Computed values

BaMg3Se4 (P63/mmc) was studied in r2SCAN (remark: without LO-TO splitting), where its highest Γ-point phonon frequency equals 307 cm⁻¹.
Ta6O (C2/m) (at 5 gigapascals) was studied in PBEsol (remark: without LO-TO splitting), where its highest Γ-point phonon frequency equals 673 cm⁻¹.
Mg2RuGa3 (R-3m) (-3% equibiaxial strain in (0001)) was studied in PBEsol (remark: without LO-TO splitting), where its highest Γ-point phonon frequency equals 342 cm⁻¹.
Zr2Pt2GaAs (I-42d) was studied in PBEsol (remark: without LO-TO splitting), where its highest Γ-point phonon frequency equals 240 cm⁻¹.
CO2 (C2) ((001)-plane biaxial strain: -3%, cell clamped out of plane) was studied in PBEsol (remark: without LO-TO splitting), where its highest Γ-point phonon frequency equals 1348 cm⁻¹. Experimentally, CO2 (alpha-CO2 (cubic), Pa-3) has a highest zone-centre phonon of 2344 cm⁻¹ (film, 65 K, infrared transmission spectroscopy).
Within r2SCAN, Cd2GeSe4 (I-42m) (+2.4% biaxial strain in the (001) plane, other dimensions held) (remark: without LO-TO splitting) is found to have a highest Γ-point phonon frequency of 275 cm⁻¹.
Al3Ga2Sb2As3 (Cm) (+1% equibiaxial strain in (001)) was studied in PBEsol (remark: without LO-TO splitting), where its highest Γ-point phonon frequency equals 344 cm⁻¹.
Within PBEsol, ZnGa2SiN4 (I-42m) (cell parameters taken from ZnIn2SiN4) (remark: without LO-TO splitting) is found to have a highest Γ-point phonon frequency of 651 cm⁻¹.
Within r2SCAN, Na2CaSiSe4 (I-42m) (remark: without LO-TO splitting) is found to have a highest Γ-point phonon frequency of 405 cm⁻¹.
InAl2NP2 (Imm2) was studied in PBEsol (remark: without LO-TO splitting), where its highest Γ-point phonon frequency equals 709 cm⁻¹.
Within MACE-MPA-0+D3(BJ) (machine-learned potential), ZnIn2SiN4 (I-42m) (on the lattice of ZnIn2GeN4) (remark: without LO-TO splitting) is found to have a highest Γ-point phonon frequency of 711 cm⁻¹.
NbNiCuIn (F-43m) (on the lattice of HfNiCuIn) was studied in r2SCAN (remark: without LO-TO splitting), where its highest Γ-point phonon frequency equals 171 cm⁻¹.
zinc-blende BP (F-43m) was studied in GFN1-xTB (tight binding) (remark: without LO-TO splitting), where its highest Γ-point phonon frequency equals 783 cm⁻¹. As measured, it has a highest zone-centre phonon of 794 cm⁻¹ (zinc blende, 300 K, Raman scattering).
Within r²SCAN+D3(BJ), CsRbLa2O4 (P-6m2) (+1.5% equibiaxial strain in (0001)) (remark: without LO-TO splitting) is found to have a highest Γ-point phonon frequency of 426 cm⁻¹.
Within r2SCAN, ordered Ta0.75Nb0.25Al (Pm) (remark: without LO-TO splitting) is found to have a highest Γ-point phonon frequency of 353 cm⁻¹.
cubic Laves phase YbCo2 (+3% equibiaxial strain in (001)) was studied in SOGGA (remark: without LO-TO splitting), where its highest Γ-point phonon frequency equals 298 cm⁻¹.
Within r2SCAN, Sc3VP4 (P3m1) (remark: without LO-TO splitting) is found to have a highest Γ-point phonon frequency of 372 cm⁻¹.
Within HSE06+D3(BJ), InGaS3 (Cmc21) (-2% [100] uniaxial strain) (remark: without LO-TO splitting) is found to have a highest Γ-point phonon frequency of 408 cm⁻¹.
Within HSE12s, Ti2Ni (I4/mcm) (remark: without LO-TO splitting) is found to have a highest Γ-point phonon frequency of 288 cm⁻¹.
Within PBEsol, rock-salt HfC (Fm-3m) (under uniaxial strain of +1.5% in the [110] direction, other dimensions fixed) (remark: without LO-TO splitting) is found to have a highest Γ-point phonon frequency of 454 cm⁻¹.
Within PET-OMat-S (machine-learned potential), Nb2PdSi2 (Immm) (remark: without LO-TO splitting) is found to have a highest Γ-point phonon frequency of 476 cm⁻¹.
IrGe2 (Pnnm) was studied in HSE06 (remark: without LO-TO splitting), where its highest Γ-point phonon frequency equals 279 cm⁻¹.
RhO2F6 (P-1) (at 2 GPa) was studied in rVV10 (remark: without LO-TO splitting), where its highest Γ-point phonon frequency equals 1576 cm⁻¹.
Within r2SCAN, Mg2CdHgZn2Te6 (P2) (-2.4% equibiaxial strain in (001)) (remark: without LO-TO splitting) is found to have a highest Γ-point phonon frequency of 281 cm⁻¹.
Within r2SCAN, SrSnWO6 (P312) (remark: without LO-TO splitting) is found to have a highest Γ-point phonon frequency of 782 cm⁻¹.
In3GaAl3P7 (R3m) was studied in PBEsol (remark: without LO-TO splitting), where its highest Γ-point phonon frequency equals 459 cm⁻¹.
NaLi2Ta3O6 (Cm) was studied in PBEsol (remark: without LO-TO splitting), where its highest Γ-point phonon frequency equals 629 cm⁻¹.
Sn2Ge2STe2Se (Pm) was studied in rVV10 (remark: without LO-TO splitting), where its highest Γ-point phonon frequency equals 236 cm⁻¹.
Within r2SCAN, CsZnP (P63/mmc) (remark: without LO-TO splitting) is found to have a highest Γ-point phonon frequency of 309 cm⁻¹.
Within PBEsol, Li2CaGeSe2S2 (Fmm2) (remark: without LO-TO splitting) is found to have a highest Γ-point phonon frequency of 391 cm⁻¹.
MgSnCl6 (R-3) was studied in PET-MAD-S 1.6 (machine-learned potential) (remark: without LO-TO splitting), where its highest Γ-point phonon frequency equals 311 cm⁻¹.
Within PET-MAD-S 1.6+D3(BJ) (machine-learned potential), chalcopyrite ZnSnSb2 (-3% [110] uniaxial strain) (remark: without LO-TO splitting) is found to have a highest Γ-point phonon frequency of 219 cm⁻¹.